Calculations on orthorhombic La₃Rh₂Ge₇ (Cmmm, #65) with r²SCAN yield a C_abs/V of a small sphere in water (400–700 nm) of 15 μm²/μm³ and a C_abs/V of a small sphere in water (700–1350 nm) of 5.4 μm²/μm³.
With r²SCAN, we obtain for orthorhombic strontium metasilicate (SrSiO₃) (P2₁2₁2₁, #19) an electron m* (∥ c) of 0.43 m0, an electron m* (∥ b) of 0.46 m0 and an a-axis electron effective mass of 0.47 m0.
With r²SCAN, we obtain for trigonal Zr₄Ge₂CN (P3̄m1, #164) a mean Zr Bader volume of 13.6 Å^3, a mean Ge Bader volume of 24.0 Å^3, a mean C Bader volume of 14.4 Å^3 and a mean N Bader volume of 12.7 Å^3.
With r2SCAN + spin-orbit coupling, we obtain for Ca2CuScO3Se (P4/nmm) a valence-band spin splitting of 0.00 meV, a valence-band spin-splitting coefficient α of 0.00 eV Å, a CB spin splitting of 0.00 meV and a spin-splitting coefficient αCB of 0.00 eV Å.
With r²SCAN, we obtain for tetragonal Zr₅TaFe₄ (P4/mmm, #123) a nearest-neighbour Zr–Fe distance of 2.75 Å and a nearest-neighbour Zr–Ta distance of 3.02 Å.
Calculations on triclinic ZnInCl₃ (P1, #1) with r2SCAN+rVV10 shifted to the HSE06 gap yield a refractive index at 589 nm for light polarized at 34° to b of 2.02, a refractive index at 40° from [001] at a wavelength of 589 nm of 2.04 and a RI at 589 nm (vibration direction 27° from a) of 2.06.
With r²SCAN, we obtain for Cs2K4Mg2O5 (C2/m) a nearest-neighbour Mg–O distance of 1.89 Å, a nearest-neighbour K–O distance of 2.62 Å and a nearest-neighbour Cs–O distance of 3.09 Å.
With r2SCAN+rVV10, we obtain for monoclinic KLiBaBr₄ (P2₁/m, #11) a volume per atom of 31.3 Å³ per atom.
Calculations on orthorhombic Fe₂GeO₅ (Cmcm, #63) with r2SCAN+U yield an electron occupation of the 2p subshell per oxygen atom of 5.1 and a centroid of the occupied O 2p PDOS (E_VBM = 0) of -2.91 eV.
With r2SCAN+rVV10, we obtain for monoclinic Bi₂MgMnSe₄Br₂ (C2/m, #12) a calculated bandgap of 1.40 eV.
With r2SCAN shifted to the HSE06 gap + spin-orbit coupling, we obtain for Li2UMo2O10 (P-1) a RI at 589 nm (vibration direction 16° from a) of 1.88, a refractive index at 589 nm for light polarized at 33° to b of 1.92 and a refractive index at 18° from [001] at a wavelength of 589 nm of 1.95.
Calculations on hexagonal LaTiSn₃ (P6₃/mmc, #194) with r²SCAN yield a plasma energy of 2.38 eV, a Fermi velocity vF (rms) of 4.36 ×10⁵ m/s and an electrical resistivity times electron MFP of 41.8 ×10⁻¹⁶ Ω m².
With r2SCAN shifted to the HSE06 gap, we obtain for monoclinic calcium titanium silicate (CaTiSiO₅) (C2/c, #15) a photon energy hν at the 1 per micron onset of direct absorption of 4.79 eV, a calculated absorption onset energy minus bandgap of 0.10 eV, a photon energy hν at the 10 per micron onset of direct absorption of 4.96 eV, a linear absorption coefficient (direct transitions, 589 nm) of 0.00 per μm and an ideal solar cell efficiency for a 0.5 μm thick absorber with direct absorption only of 0.0 %.
Calculations on SrNi2Cu3 (Cmcm) with r²SCAN yield an average Bader charge of Sr of 1.36 e, an average Bader charge of Ni of -0.31 e and an average Bader charge of Cu of -0.25 e.
With r2SCAN+rVV10, we obtain for triclinic C₈H₂₀N₆O₄S₂ (P1̄, #2) a single-crystal elastic constant C24 of -4.3 GPa, a single-crystal elastic constant C25 of -0.9 GPa, a single-crystal elastic constant C26 of -11.3 GPa, a single-crystal elastic constant C34 of -6.2 GPa, a single-crystal elastic constant C35 of -1.7 GPa and a single-crystal elastic constant C36 of -0.3 GPa.
Calculations on hexagonal neptunium diboride (NpB₂) (P6/mmm, #191) with r²SCAN yield a R(450 nm) of 55 %, a R(550 nm) of 55 %, a R(633 nm) of 59 % and a R(650 nm) of 58 %.
Calculations on monoclinic VAsP (C2/m, #12) with r²SCAN yield an electron occupation of the 3d subshell per vanadium atom of 4.0, a DOS-weighted average of E − EF over occupied V 3d states of -2.09 eV, an electron occupation of the 4s subshell per arsenic atom of 1.7, a DOS-weighted average of E − EF over occupied As 4s states of -11.12 eV, an electron occupation of the 4p subshell per arsenic atom of 3.5 and a DOS-weighted average of E − EF over occupied As 4p states of -3.68 eV.
With r²SCAN, we obtain for orthorhombic YMgB (Cmcm, #63) a DOS(EF) of 0.51 per eV per atom.
With r2SCAN+rVV10, we obtain for orthorhombic ordered Sn₀.₅Ge₀.₅Te (Pnma, #62) a calculated bandgap of 0.30 eV.
With r²SCAN, we obtain for monoclinic KNpGeO₅ (C2/c, #15) an electron m* (∥ c) of 4.6 m0, an electron effective mass perpendicular to the bc plane of 18 m0 and an electron m* (∥ b) of 49 m0.
Calculations on tetragonal BaSrOTe (P4/nmm, #129) with r2SCAN+rVV10 yield an electric field gradient (EFG) Vzz at tellurium nuclei of 0.78 ×10²¹ V/m² and an EFG asymmetry parameter η at the Te site of 0.00.
With r2SCAN+rVV10 shifted to the HSE06 gap, we obtain for La3BiTe6 (Cmc21) a static index of refraction (electronic only) of 3.19, an optical dielectric constant of 10.2, an index of refraction at 589 nm of 3.79, a long-wavelength birefringence of 0.316, a birefringence at 589 nm of 0.502 and a photon energy hν at the 1 per micron onset of direct absorption of 1.51 eV.
With r2SCAN+U, we obtain for KLi2UBr6 (C2/c) an electric field gradient (EFG) Vzz at potassium nuclei of 0.94 ×10²¹ V/m², an EFG asymmetry parameter η at the K site of 0.79, a magnitude of the K quadrupole coupling constant of 1.37 MHz, a highest pure quadrupole resonance frequency of potassium of 0.752 MHz, an electric field gradient (EFG) Vzz at lithium nuclei of -0.014 ×10²¹ V/m² and an EFG asymmetry parameter η at the Li site of 0.95.
With r²SCAN, we obtain for Mg8ZnIn5 (I-4) a plasma energy of 5.06 eV, a Fermi velocity vF (rms) of 7.66 ×10⁵ m/s, an electrical resistivity times electron MFP of 15.9 ×10⁻¹⁶ Ω m², a lowest Drude plasma frequency of 4.97 eV, a maximum plasma frequency of 5.10 eV and a resistivity–mean free path product along the best axis of 15.4 ×10⁻¹⁶ Ω m².
Calculations on monoclinic Gd₂Te₄O₁₁ (C2/c, #15) with r²SCAN yield a Gd-site μ_spin magnitude (incl. SOC) of 6.84 μB.
With r²SCAN, we obtain for Sc2FeCo2 (Immm) a logarithmic derivative of the magnetic moment with respect to volume of 1.17 and a bulk modulus B of 114 GPa.
When Li2CuO2 (Immm) is measured, the saturation moment per atom is 0.198 μB (single crystal, in a saturating field, 1.45 K, pulsed-field magnetization to 60 T). With r2SCAN+U, we obtain for Li2CuO2 (C2/m) a magnetization M of 0.00 μB per atom.
With r2SCAN+U, we obtain for triclinic Fe₃SnV₂(PO₄)₆ (P1, #1) an electron occupation of the 3d subshell per vanadium atom of 3.2, a DOS-weighted average of E − EF over occupied V 3d states of -1.95 eV, an electron occupation of the 3p subshell per phosphorus atom of 1.0, a DOS-weighted average of E − EF over occupied P 3p states of -7.18 eV, an electron occupation of the 2p subshell per oxygen atom of 5.1 and a DOS-weighted average of E − EF over occupied O 2p states of -4.95 eV.
With r2SCAN+rVV10, we obtain for tetragonal AgCuHgGeTe₄ (I4̄, #82) a single-crystal elastic constant C16 of -0.5 GPa.
With r²SCAN, we obtain for Sc6Rh5Ge (Immm) a real part ε1 of the complex permittivity for 633 nm light of -4.2 and an absorptive part ε2 of the complex permittivity for 633 nm light of 8.1.
Calculations on orthorhombic Li₂(N₂H₄)(BH₄)₂ (P2₁2₁2₁, #19) with r2SCAN+rVV10 yield a conduction-band mass along the layers of 1.6 m0, a density-of-states mass of conduction electrons of 3.5 m0, an effective DOS Nc (T = 300 K) of 1.6e+20 cm^-3, an E_CB2 − E_CB1 of 0.00 eV, an effective mass of holes of 16 m0 and an intralayer hole effective mass of 15 m0.
Calculations on orthorhombic CaMg₆Ga (Amm2, #38) with r²SCAN yield an interband imaginary permittivity ε″ at 0.5 eV of 168, an interband imaginary permittivity ε″ at 0.75 eV of 99, an interband imaginary permittivity ε″ at 1 eV of 69, an interband imaginary permittivity ε″ at 1.25 eV of 48, an interband imaginary permittivity ε″ at 1.5 eV of 29 and an interband imaginary permittivity ε″ at 2 eV of 13.